LDA predicts that Sb4SeS [P-3m1] (remark: doubtful) has a near-Fermi-level density of states (DOS, window half-width ≈ 0.4 eV) of 0.456 states/eV per atom.
PBEsol gives nickeline (NiAs) (at 10 gigapascals) a near-Fermi-level density of states (DOS, window half-width ≈ 0.2 eV) of 0.528 states/eV per atom and a Fermi velocity averaged over the Fermi surface of 5.575 10⁵ m/s.
PET-OMAD-S (machine-learned potential) gives ordered In0.5Ga0.5P0.75Sb0.25 [Amm2, no. 38] an average volume per atom of 24.7 Å3/atom.
PET-OMat-S (machine-learned potential) gives CaLa4CdSe8 [I-4] (remark: without LO-TO splitting) a top zone-centre optical mode of 183 cm⁻¹.
PBE predicts that Mg2HfGeO6 [R3] has a crystal density of 6.096 g/cc, a nearest-neighbor distance averaged over all atoms of 1.970 angstrom, a cell parameter a of 5.187 angstrom, a c lattice constant of 13.88 angstrom and an average of the 6 shortest interatomic distances from the Hf site of 2.104 angstrom.
r2SCAN gives PbIrPAs [P3m1, no. 156] ((0001) plane strained biaxially by +1%) a near-Fermi-level density of states (DOS, window half-width ≈ 0.2 eV) of 0.389 states/eV per atom, a Fermi velocity averaged over the Fermi surface of 6.717 10⁵ m/s, an elastic strain energy of 2.505 meV atom⁻¹ and an average in-plane stress (tensile positive) of 1.649 GPa.
AM05 gives ordered Sn0.75Si0.25O2 [Pmmm, no. 47] ((010) plane strained biaxially by -2%) an effective mass of electrons of 0.21 m_0.
PBE predicts that Ti5Al2C3 [R-3m, no. 166] ((0001) plane strained biaxially by -3%) has a cell parameter a of 2.982 angstrom, a c lattice constant of 49.29 angstrom, a crystal density of 4.321 g/cc, a nearest-neighbor distance averaged over all atoms of 2.236 angstrom, a d_min(Al–first shell) of 2.881 angstrom and a maximum first-shell bond length around aluminum of 2.982 angstrom. Experiment gives unstrained Ti5Al2C3 (R-3m) a = 3.064, c = 48.23 Å (powder, X-ray diffraction).
r2SCAN gives A15 V3Ge an average volume per atom of 13.3 Å3/atom. In the lab, V3Ge (Pm-3n) shows a volume of 13.48 Å³/atom (diffraction).
PBE+D3 gives ordered InAs0.5Sb0.5 [P-4m2, no. 115] a lowest zone-center optical phonon frequency (negative if imaginary) of 41.43 cm⁻¹.
PBEsol gives Ta3W2C5 [C2/m] (-1.5% biaxial strain in the (001) plane) an average volume per atom of 10.5 Å3/atom.
PBE predicts that NaCl-type ScP (at 4 gigapascals) (remark: without LO-TO splitting) has a top zone-centre optical mode of 326 cm⁻¹.